PBEsol run on KCu3MnS4 (P-43m), -0.75% biaxial strain in the (001) plane finished: magnetic moment per atom = 0.33 μB per atom
LDA run on Mo (Im-3m), -1.2% uniaxial strain along [111] finished: density of states within about 0.2 eV of the Fermi energy = 0.618 states/eV per atom, Fermi-surface average of v_F = 8.189 10⁵ m/s, ΔE vs. the undeformed cell = 2.190 meV/atom, uniaxial stress (tension positive) = -3.717 GPa
PBEsol run on B20 CoSi (P213) finished: cell volume per atom = 10.6 Å³ per atom
PBE run on Ge2N2O (#36), [001] axis strained uniaxially by -1.2% finished: CBM effective mass = 0.32 m_0
PET-OMat-S (machine-learned potential) run on ordered Cd0.5Mg0.5Te (#156) (remark: without LO-TO splitting) finished: highest-frequency Γ mode without LO–TO splitting = 237 cm-1
PBE run on orthorhombic ZnGeN2 (Pna21), -1% biaxial strain in the (001) plane finished: calculated band gap = 1.71 eV; vs measured: unstrained ZnGeN2 (orthorhombic, Pna21): band gap = 3.3 eV
PBEsol run on B1 zirconium nitride, (001)-plane biaxial strain: +3% finished: cell volume per atom = 12.4 Å³ per atom; vs measured: unstrained ZrN (Fm-3m): volume = 11.99 Å³/atom (diffraction)
CHGNet 0.3.0 (machine-learned potential) run on LaSbAl2O6 (#155) finished: lowest zone-center optical phonon frequency (negative if imaginary) = -179.2 cm-1